Simulation summary

C6H18B3Cl6N3Si3 (R3c, no. 161) by HSE06+D3(BJ) → volume per atom 12.8 Å³ per atom [experiment: volume = 13.68 Å³/atom (diffraction)]
Co2Pt2NiAl5 (Amm2, no. 38), +2.4% strain applied along the [010] axis by PBEsol → volume per atom 12.7 Å³ per atom
In5AlAs3Sb3 (Amm2, no. 38) by BEEF-vdW (remark: doubtful: this method may have relaxed the cell to another structure than the given one) → volume per atom 27.1 Å³ per atom
Ba2Pd6GaAs (R-3m, no. 166), -1.5% strain applied along the [0001] axis by HSE06 → volume per atom 22.0 Å³ per atom
Nb6W (C2/m, no. 12) by PBEsol → volume per atom 17.1 Å³ per atom
NiIr2Se4 (C2/m, no. 12), -1.6% strain applied along the [001] axis by PBEsol → volume per atom 17.6 Å³ per atom
Fe5Ir (Cmmm), at 5 GPa by MACE-MPA-0 (machine-learned potential) → volume per atom 12.2 Å³ per atom
YNbNi2Sn2 (R3m, no. 160) by PBEsol → volume per atom 19.0 Å³ per atom
Na2Sb2SeS3 (R-3m) by PBEsol → volume per atom 23.2 Å³ per atom
KMgSbBr2Cl4 (C2, no. 5) by r²SCAN+rVV10 → volume per atom 30.0 Å³ per atom
SrCu3InS4 (Ama2, no. 40) by r2SCAN → volume per atom 20.2 Å³ per atom
MnFe (Cmmm, no. 65), under biaxial strain of +2.4% in the (010) plane by PET-OMat-S (machine-learned potential) → volume per atom 11.4 Å³ per atom
MnVPt6Ni (Fmm2, no. 42) by r2SCAN (remark: doubtful) → volume per atom 14.4 Å³ per atom
ScCu3P2 (P-3m1, no. 164) by HSE06 → volume per atom 14.1 Å³ per atom
CaCd3Se2Te2 (P3m1) by PBEsol → volume per atom 32.9 Å³ per atom
MnBO3 (R-3c, no. 167) by LDA → volume per atom 8.5 Å³ per atom
Zr3Fe2Cu (Cmmm), +1% biaxial strain in the (001) plane by PET-OMat-S (machine-learned potential) → volume per atom 16.6 Å³ per atom
Hf8Ni4As3P (Cm, no. 8), under biaxial strain of +0.75% in the (001) plane by SevenNet-l3i5 (machine-learned potential) → volume per atom 17.2 Å³ per atom
C6H6BIO2 (P-1, no. 2), under 0.5 GPa pressure by PET-OMat-S+D3(BJ) (machine-learned potential) → volume per atom 11.1 Å³ per atom [experiment: C6H6BIO2 (P-1) at ambient pressure: volume = 12.37 Å³/atom (193 K, diffraction)]
SrCa3V2O8 (Amm2, no. 38) by SevenNet-0 (machine-learned potential) → volume per atom 12.8 Å³ per atom
SrRu2O6 (P-31m, no. 162), under biaxial strain of +0.75% in the (11-20) plane by PET-OMAD-S+D3(BJ) (machine-learned potential) → volume per atom 13.2 Å³ per atom
TaPt7 (C2/m, no. 12) by LDA → volume per atom 14.9 Å³ per atom
WCr2PtN (P4/mmm, no. 123) by TM → volume per atom 12.2 Å³ per atom
CaCu2Al (R-3m) by HSE06 → volume per atom 19.8 Å³ per atom